| compound | space group | case | theory | remark | result | lab value |
|---|---|---|---|---|---|---|
| LaGdGe2Sn2 | I-4m2, #119 | 1/1 superlattice | DFT (PBE) | doubtful | near-Fermi-level density of states (DOS, window half-width ≈ 0.4 eV) 0.881 states/eV per atom; spin polarization near E_F -47.56 % | - |
| WSeTe | - | freestanding sheet, two stacked monolayers, same orientation, tellurium over hollow sites | DFT-LDA | doubtful | valence band maximum below the vacuum level 5.23 eV | - |
| WRe3 | P-6m2, #187 | - | DFT (PBEsol) | - | calculated band-gap energy 0.00 eV | - |
| Sr2MnWO6 | Fm-3m | - | RPBE | - | largest local magnetic moment (spin contribution) 3.156 μB | Sr2MnWO6 (P21/c): ordered moment 4.54 μB (for Mn, 2.4 K, neutron powder diffraction) |
| BSb | - | freestanding sheet | SCAN | - | EA 4.19 eV | - |
| In3AlP4 | Cm, #8 | - | DFT (PBEsol) | - | density 4.277 g/cm^3; average distance from each atom to its closest neighbor 2.452 Å; lattice constant a 13.53 Å; unit-cell parameter b 4.083 Å; unit-cell edge length c 7.067 Å; conventional unit cell angle β 100.0 degrees | - |
| CdSc2Se4 | - | freestanding sheet | PBE+D3(BJ) | - | EA 4.12 eV | - |
| Ni2BC | Pbcm, #57 | 2/2 superlattice | MACE-MPA-0 (machine-learned potential) | - | mean atomic volume 8.2 A^3/atom | - |
| InGaAlAs3 | Pm, #6 | 1/1 superlattice | PET-OMat-S (machine-learned potential) | - | formation energy from the elements -0.33 eV atom⁻¹ | - |
| Sc2GaN3 | I4/mmm | - | DFT (PBE) | - | calculated band-gap energy 0.45 eV | - |
| InTe | - | freestanding sheet, bilayer, one layer rotated by 180°, Te directly above Te | HSE06 hybrid DFT | - | calculated band-gap energy 1.86 eV | - |
| CeLaTa2S2 | P4mm, #99 | - | MS2 | - | mean atomic volume 23.5 A^3/atom | - |
| InGaPAs | P3m1 | - | LDA+SOC | - | calculated band-gap energy 0.00 eV | - |
| In2NSb | P-4m2, #115 | - | DFT (PBEsol) | - | near-Fermi-level density of states (DOS, window half-width ≈ 0.4 eV) 0.443 states/eV per atom | - |
| Ag3Au3InSn | P-6m2, #187 | 3/3 superlattice | r2SCAN meta-GGA | - | formation energy from the elements -0.06 eV atom⁻¹ | - |
| MgCl2 | - | freestanding sheet | PBE+D3(BJ) | - | EA 2.17 eV | - |
| SiGe | Pmma, #51 | 2/2 superlattice | Tersoff (force field) | - | mean atomic volume 21.3 A^3/atom | - |
| GeSe | - | freestanding sheet, bilayer, parallel stacking, Ge over Se | DFT-LDA | doubtful | EA 4.44 eV | - |
| Co2Ir2NiCu3 | P2 | 1 + 1 superlattice | DFT (PBE) | - | mean atomic volume 12.4 A^3/atom | - |
| AlW2 | Fmmm, #69 | - | vdW-DF-cx | doubtful: it includes the strain energy of another functional's geometry | formation energy from the elements 0.03 eV atom⁻¹ | - |
| BiAsSe2Te | - | freestanding sheet, bilayer, parallel stacking, Te over Se | HSEsol | - | calculated E_g (direct) 1.023 eV | - |
| InGaTe2 | - | freestanding sheet, two stacked monolayers, same orientation, tellurium over hollow sites | DFT-LDA | doubtful | EA 4.39 eV | - |
| GeBi2Te4 | - | freestanding sheet, double layer, interlayer rotation 180°, Te at the Bi top site | rev-vdW-DF2 | doubtful | WF 4.45 eV | - |
| Ti6AlInC2 | Pmma | 2 + 2 superlattice | DFT (PBE) | - | near-Fermi-level density of states (DOS, window half-width ≈ 0.4 eV) 0.672 states/eV per atom | - |